First-principles data

Within r2SCANh, CaMg2PAs (P3m1) is found to have a calculated largest gap near E_F of 2.218 eV and a calculated ε(lowest unoccupied) − ε(highest occupied) of 2.218 eV.
A neutral Hg-on-Zn antisite defect (site 2 of 3) in Hg₃SeTe₅Zn₃ (Pm, no. 6) (24-atom cell) was studied in HSE06, where its calculated largest gap near E_F equals 0.577 eV and its calculated ε(lowest unoccupied) − ε(highest occupied) equals 0.577 eV.
Within r2SCAN+rVV10, a neutral Li interstitial in Ge3SSeTe (P1) (36-atom cell) is found to have a calculated largest gap near E_F of 0.617 eV and a calculated ε(lowest unoccupied) − ε(highest occupied) of 0.000 eV.
A substitutional Pb atom in Si-I (1 in 54) was studied in DD-r2SCANH, where its calculated largest gap near E_F equals 1.083 eV and its calculated ε(lowest unoccupied) − ε(highest occupied) equals 1.083 eV. Experiment gives undoped Si (cubic, Fd-3m) a band gap of 1.12 eV (298 K).
A neutral Mn vacancy in MnCrAlO4 (Imma) (28-atom cell) was studied in r2SCAN (remark: doubtful: the moment doesn't fit the electron count, so bands are partly filled on this k-mesh), where its calculated largest gap near E_F equals 2.109 eV and its calculated ε(lowest unoccupied) − ε(highest occupied) equals 0.000 eV.
Al at the In position (site 2 of 3) in indium gallium nitride (In₅GaN₆) (P2, no. 3) (1 in 10) was studied in HSE06, where its calculated largest gap near E_F equals 1.053 eV and its calculated ε(lowest unoccupied) − ε(highest occupied) equals 1.053 eV.
BGa₃N₃P (P3m1, no. 156) was studied in HSE06, where its calculated largest gap near E_F equals 1.373 eV and its calculated ε(lowest unoccupied) − ε(highest occupied) equals 1.373 eV.
A neutral Al-site vacancy in scandium aluminum nitride (Sc₅AlN₆) (Pmmm, no. 47) (48-atom cell) was studied in LDA, where its calculated largest gap near E_F equals 0.229 eV and its calculated ε(lowest unoccupied) − ε(highest occupied) equals 0.000 eV.
Within HSE06, RbMgCl3 (Pm-3m) is found to have a calculated largest gap near E_F of 5.709 eV and a calculated ε(lowest unoccupied) − ε(highest occupied) of 5.709 eV.
Within TPSSh, ordered Cd₀.₁₂₅Hg₀.₅Zn₀.₃₇₅S (P3m1, no. 156) is found to have a calculated largest gap near E_F of 0.903 eV and a calculated ε(lowest unoccupied) − ε(highest occupied) of 0.903 eV.
A neutral Zr-on-Sn antisite defect in ordered Hf₀.₅Zr₀.₅SnS₄ (C2/m, no. 12) (24-atom cell) was studied in HSE06, where its calculated largest gap near E_F equals 0.955 eV and its calculated ε(lowest unoccupied) − ε(highest occupied) equals 0.955 eV.
strontium aluminum oxide (SrAl₄O₇) (C2/c, no. 15) was studied in HSE06, where its calculated largest gap near E_F equals 5.546 eV and its calculated ε(lowest unoccupied) − ε(highest occupied) equals 5.546 eV. In the lab, SrAl4O7 (C2/c) shows an optical gap of 5.11 eV (powder, doped with 15% Dy3+, combustion synthesis, UV absorption).
Within r2SCAN, Na at the Ga position in chalcopyrite CuGaSe₂ (1 in 10) (remark: doubtful: the moment doesn't fit the electron count, so bands are partly filled on this k-mesh) is found to have a calculated largest gap near E_F of 0.647 eV and a calculated ε(lowest unoccupied) − ε(highest occupied) of 0.000 eV. In experiments on undoped CuGaSe2 (chalcopyrite, I-42d), the band gap is 1.68 eV (300 K).
magnesium aluminum hafnium nitride (MgAl₆HfN₈) (C2/m, no. 12) was studied in rSCAN, where its calculated largest gap near E_F equals 1.722 eV and its calculated ε(lowest unoccupied) − ε(highest occupied) equals 1.722 eV.
ordered GaP₀.₃₇₅As₀.₆₂₅ (R3m, no. 160) was studied in HSE06, where its calculated largest gap near E_F equals 1.746 eV and its calculated ε(lowest unoccupied) − ε(highest occupied) equals 1.746 eV.
silver aluminum selenide (AgAlSe₂) (R3̄m, no. 166) was studied in HSE06, where its calculated largest gap near E_F equals 1.802 eV and its calculated ε(lowest unoccupied) − ε(highest occupied) equals 1.802 eV. In the lab, AgAlSe2 (I-42d) shows a band gap of 2.5 eV.
A neutral Cd-site vacancy (site 2 of 6) in Cd₆SeTe₅ (P3m1, no. 156) (36-atom cell) was studied in DSH, where its calculated largest gap near E_F equals 0.684 eV and its calculated ε(lowest unoccupied) − ε(highest occupied) equals 0.000 eV.
Within PBEsol, Ca substituting for Gd in Gd2Ti2O7 (Fd-3m) (1 in 8) is found to have a calculated largest gap near E_F of 2.740 eV and a calculated ε(lowest unoccupied) − ε(highest occupied) of 0.000 eV. In experiments on undoped Gd2Ti2O7 (cubic pyrochlore, Fd-3m), the band gap is 3.5 eV.
CaCl₂Cs₂I₂ (I4/mmm, no. 139) was studied in LC-ωPBE, where its calculated largest gap near E_F equals 10.45 eV and its calculated ε(lowest unoccupied) − ε(highest occupied) equals 10.45 eV.
potassium magnesium silver selenide (KMgAgSe₂) (C2/m, no. 12) was studied in PBEsol, where its calculated largest gap near E_F equals 1.804 eV and its calculated ε(lowest unoccupied) − ε(highest occupied) equals 1.804 eV.
Within HSE06, C₂I₃N₂Rb (Pmmn, no. 59) is found to have a calculated largest gap near E_F of 4.040 eV and a calculated ε(lowest unoccupied) − ε(highest occupied) of 4.040 eV.
Within HSE06, Ga at the Sn position in kesterite Cu₂Se₄SnZn (1 in 4) (remark: doubtful) is found to have a calculated largest gap near E_F of 0.862 eV. Experimentally, undoped Cu2Se4SnZn (tetragonal, I-4) has a band gap of 1.0 eV.
A neutral Li-site vacancy in KLiO₄S (P6₃, no. 173) (42-atom cell) was studied in HSE06, where its calculated largest gap near E_F equals 7.023 eV, its calculated ε(lowest unoccupied) − ε(highest occupied) equals 0.000 eV, its total spin moment m_s of the cell equals 1 μ_B and its max. atomic spin moment m_s equals 0.124 μ_B.
Within r2SCANh, nickel vanadium oxide (NiV₂O₆) (Amm2, no. 38) is found to have a calculated largest gap near E_F of 2.550 eV, a calculated ε(lowest unoccupied) − ε(highest occupied) of 2.550 eV and a max. atomic spin moment m_s of 1.707 μ_B.
A neutral Pt-site vacancy in LaO₆PtSb (P312, no. 149) (54-atom cell) was studied in PBE0, where its calculated largest gap near E_F equals 3.444 eV, its calculated ε(lowest unoccupied) − ε(highest occupied) equals 0.000 eV, its total spin moment m_s of the cell equals 4 μ_B and its max. atomic spin moment m_s equals 0.323 μ_B.
Within HSE06, a neutral Se-on-S antisite defect (site 2 of 4) in ordered Hg₀.₂₅Zn₀.₇₅S₀.₅Se₀.₅ (P3m1, no. 156) (48-atom cell) is found to have a calculated largest gap near E_F of 1.108 eV and a calculated ε(lowest unoccupied) − ε(highest occupied) of 1.108 eV.
Ga7PAs2Sb4 (Imm2) was studied in r2SCAN, where its calculated largest gap near E_F equals 0.455 eV and its calculated ε(lowest unoccupied) − ε(highest occupied) equals 0.455 eV.
Within LDA, ordered CsNa₀.₅Li₁.₅As (Pm, no. 6) is found to have a calculated largest gap near E_F of 0.377 eV and a calculated ε(lowest unoccupied) − ε(highest occupied) of 0.377 eV.
Within HSE06, MgTa2N4 (Cmcm) is found to have a calculated largest gap near E_F of 1.295 eV and a calculated ε(lowest unoccupied) − ε(highest occupied) of 1.295 eV.
Within GW (G0W0@r2SCAN), barium lanthanum copper telluride (BaLaCuTe₃) (Pnma, no. 62) is found to have a calculated largest gap near E_F of 1.345 eV and a calculated ε(lowest unoccupied) − ε(highest occupied) of 1.345 eV.
Within r2SCAN, Be at the Ag position in silver aluminum telluride (AgAlTe₂) (I4̄2d, no. 122) (1 in 10) is found to have a calculated largest gap near E_F of 1.661 eV and a calculated ε(lowest unoccupied) − ε(highest occupied) of 0.000 eV. Experimentally, undoped AgAlTe2 (I-42d) has a band gap of 2.35 eV.
Br at the Se position in S₅SeZr₃ (P1, no. 1) (1 in 4) was studied in HSE06+D3(BJ), where its calculated largest gap near E_F equals 1.609 eV and its calculated ε(lowest unoccupied) − ε(highest occupied) equals 0.000 eV.